crystal  space group  system  expt.  method  remark  compression modulus [GPa]
ordered Cd₀.₇₅Zn₀.₂₅Se₀.₅Te₀.₅  P3m1, trigonal  -  -  Stillinger-Weber (force field)  -  49
BaPd₅  P6/mmm, hexagonal  -  -  MACE-MPA-0 (machine-learned potential)  -  85
HfNbSi2  Pmc21  -  -  PET-OMAD-S (machine-learned potential)  -  157
MgCd3Zn4O8  P3m1  -  -  MACE-MPA-0 (machine-learned potential)  -  106
Ga₄Al₂P₃Sb₃  Pm, monoclinic  -  -  PET-OMat-S (machine-learned potential)  -  57
Ga₃P₂Sb  I4̄m2, tetragonal  -  -  DFT (r2SCAN)  -  75
ordered Ga₀.₅Al₀.₅Sb₀.₇₅As₀.₂₅  Pm, monoclinic  -  -  PET-OMat-S (machine-learned potential)  -  49
NbTaC2  R3m  -  -  PET-OMAD-S (machine-learned potential)  -  220
ordered Sn₀.₆Si₀.₄  R3m, rhombohedral  -  -  MACE-MPA-0 (machine-learned potential)  -  56
Cd₅HgS₅Se  P31m, trigonal  -  -  DFT (r2SCAN)  -  58
wurtzite ZnS  P6₃mc, hexagonal  -  bulk modulus = 76 GPa (single crystal)  DFT-LDA  -  85
TiWAs₂  Imm2, orthorhombic  -  -  DFT (PBEsol)  -  174
ordered GaAs₀.₂₅Sb₀.₇₅  P4̄3m, cubic  -  -  DFT (r2SCAN)  -  57
α-Cr  -  -  bulk modulus = 160 GPa (bcc)  DFT-LDA  doubtful  314
graphite (C)  P6₃/mmc, hexagonal  -  bulk modulus = 33 GPa (graphite, 298 K)  rev-vdW-DF2  -  159
HgSiO₃  R32, rhombohedral  -  -  SevenNet-l3i5 (machine-learned potential)  -  168
InSb  -  -  bulk modulus = 47.4 GPa (zincblende)  DFT (r2SCAN)  -  43
dhcp Pd  P6₃/mmc, hexagonal  -  Pd (fcc, Fm-3m): bulk modulus = 187 GPa (298 K, annealed)  MACE-MPA-0 (machine-learned potential)  -  142
PbTe  Fm3̄m, cubic  P = 4 GPa  PbTe (Fm-3m) at ambient pressure: bulk modulus = 41.1 GPa (single crystal, 303.2 K, from single-crystal elastic constants)  DFT (PBE)  -  56
PbGe₂SiO₈  Cmm2, orthorhombic  -  -  DFT (PBEsol)  -  212
Sc2GaAlO6  R3  -  -  DFT (PBEsol)  -  189
MgGeSi  R3m, rhombohedral  -  -  PET-OMAD-S (machine-learned potential)  -  60
ordered In₀.₅Ga₀.₅S  P6̄m2, hexagonal  -  -  DFT-LDA  -  36
Sr2HfPbO6  Fm-3m  -  -  DFT (PBE)  -  138